First-principles data

Q: What does PBEsol give for HfTiO4 (Pmn21)?
A: The volume per atom is 19 Å³/atom.

Q: What does PBE give for NaCl-type NaH?
A: The volume per atom is 14 Å³/atom.
Experimentally, NaH (Fm-3m) has a volume of 14.53 Å³/atom (diffraction).